Computed values

We ran PET-OMAD-S (machine-learned potential) on ZrMoGe$_2$Si$_2$ [#12] and found that its bulk modulus is 139 GPa.
When Mo2GaC [R-3m] (on the lattice of Cr2GaC) is calculated with LDA, the density of states within about 0.2 eV of the Fermi level is 0.875 states/eV per atom and the mean Fermi velocity is 3.679 10⁵ m/s.
We ran LDA on ordered Al$_{0.5}$Ga$_{0.5}$N [#65] and found that its highest zone-centre vibration of the computed cell is 783.0 cm⁻¹ and its energy of mixing from GaN and AlN in the P42/mnm structure is 7.016 meV/atom.
When CuAlF6 [R-3] is calculated with r2SCAN+D3(BJ)-ATM, the largest spin moment on one atom is 1.276 μB.
When lithium yttrium sulfide (LiYS$_2$) [#122] is calculated with PBEsol, the static permittivity is 7.4.
We ran r2SCAN+D3(BJ) on CdI2-type SiS$_2$ (+2.25% uniaxial strain along [11-20]) and found that its computed band gap is 1.44 eV.
We ran r2SCAN+D3(BJ) on silver copper scandium sulfide (AgCuSc$_2$S$_4$) [#121] and found that its energy of formation is -1.37 eV/atom.
We ran PET-OMat-S (machine-learned potential) on cesium rubidium phosphide (CsRb$_2$P) [#225] (remark: without LO-TO splitting) and found that its top optical phonon is 94 cm-1.
We ran PET-OMat-S (machine-learned potential) on ordered GeS$_{0.25}$Se$_{0.25}$Te$_{0.5}$ [#160] (-1.5% biaxial strain in the (0001) plane) (remark: without LO-TO splitting) and found that its top optical phonon is 239 cm-1.
When zinc indium oxide (Zn$_3$In$_2$O$_6$) [#160] is calculated with PET-OMat-S (machine-learned potential), the volume is 13.3 Å³/atom.
Experiment gives unstrained AlN (P63mc) a volume of 10.43 Å³/atom (diffraction). When wurtzite AlN (-0.5% uniaxial strain along [0001]) is calculated with r2SCAN, the volume is 10.4 Å³/atom.
When magnesium tungsten selenide (MgWSe$_4$) [#15] is calculated with TASK (remark: doubtful), the hole mass (harmonic mean over directions) is 0.328 m_e.
We ran HSE06+D3 on ZrAs$_2$O$_6$F$_2$ [#164] and found that its density is 3.661 g/cm³, its mean distance to the nearest neighbour is 1.700 Å, its lattice constant a is 5.683 Å, its lattice constant c is 6.084 Å and its mean distance from the Zr site to its 6 nearest neighbours is 2.061 Å.
When silver mercury tin sulfide (Ag$_2$HgSnS$_4$) [#121] is calculated with PET-OMat-S (machine-learned potential), the bulk modulus is 50 GPa.
When Mn$_2$IrIn intermetallic [#216] is calculated with PBEsol (remark: not the ground state), the density of states within about 0.2 eV of the Fermi level is 1.001 states/eV per atom, the mean Fermi velocity is 2.206 10⁵ m/s, the spin polarisation near the Fermi level is -52.34 %, the elastic constant C11 is 126.1 GPa, the elastic constant C12 is 145.8 GPa and the elastic constant C44 is 97.75 GPa.
We ran AM05 on lithium lanthanum yttrium telluride (Li$_2$LaYTe$_4$) [#10] and found that its energy of formation is -1.34 eV/atom.